{"formula": "MnNi2P2", "sg": "P-4m2", "xc": "r2SCAN+rVV10", "net moment [μB/atom]": 0.48}
{"formula": "GaNa2Sb", "sg": "Fm-3m", "xc": "r²SCAN", "energy of formation [eV/atom]": -0.27}
{"formula": "wurtzite CoO", "xc": "r2SCAN+U+rVV10", "largest atomic moment [μB]": 2.45, "magnetisation [T]": 0.00, "lead of parallel spins over the best other order [meV per magnetic atom]": -59, "expt.": "CoO (rock salt, Fm-3m): ordered moment 3.8 μB (for Co)"}
{"formula": "Y2Te3", "sg": "R-3m", "case": "compare: structure", "xc": "GGA-PBE", "volume in PBE [Å³ per atom]": 36.85, "formation energy in PBE [eV per atom]": -1.385}
{"formula": "FeGaRu2", "sg": "Fm-3m", "xc": "r²SCAN", "energy of formation [eV/atom]": -0.23}
{"formula": "Fe2LiMnO4", "sg": "I-4m2", "xc": "r²SCAN", "largest atomic moment [μB]": 3.98, "magnetisation [T]": 0.00, "size of the spin polarisation at Fermi level [%]": 0.0, "lead of parallel spins over the best other order [meV per magnetic atom]": -35.7}
{"formula": "Ca2Ni5O8", "sg": "Immm", "xc": "r2SCAN+U", "spin polarisation of a current along its best direction [%]": 0.0, "largest altermagnetic splitting [eV]": 0.00, "mean altermagnetic splitting [eV]": 0.000}
{"formula": "AlF6Lu", "sg": "Fm-3m", "xc": "r²SCAN", "volume [Å³/atom]": 15.3}
{"formula": "KNaFe2O4", "sg": "P21", "xc": "GGA-PBE", "density [g/cm³]": 3.29, "energy above competing phases [meV/atom]": 7, "cohesive energy [eV/atom]": 4.55}
{"formula": "MgNiRh2B", "sg": "P4/mbm", "case": "double counting: fixed, kelvin: 300", "xc": "PBEsol+DMFT at 300 K with a fixed double counting", "magnetic ions' share of the states at the poorer edge of the gap by DMFT, taken as 0 if there is no gap or a wide band sets it [%]": 0.0}
{"formula": "LiNiO2", "sg": "C2/m", "xc": "HSE", "band gap by HSE06 [eV]": 2.16, "expt.": "LiNiO2 (R-3m): band gap 0.4 eV (powder)"}
{"formula": "Cl5CsK4", "sg": "C2/m", "xc": "r2SCAN+rVV10", "energy of formation [eV/atom]": -2.23}
{"formula": "CsBaAu3", "sg": "Pm-3m", "xc": "r2SCAN+rVV10", "energy of formation [eV/atom]": -0.10}
{"formula": "LiMgPdP", "sg": "F-43m", "xc": "r²SCAN", "net moment [μB/atom]": 0.00}
{"formula": "F8ThTi", "sg": "Pm", "xc": "r2SCAN+rVV10", "density [g/cm³]": 4.73, "energy above competing phases [meV/atom]": 46, "cohesive energy [eV/atom]": 5.84}
{"formula": "Al3CdGd", "sg": "I4mm", "xc": "r²SCAN", "largest atomic moment [μB]": 7.19, "magnetisation [T]": 0.00, "size of the spin polarisation at Fermi level [%]": 0.0, "lead of parallel spins over the best other order [meV per magnetic atom]": -21}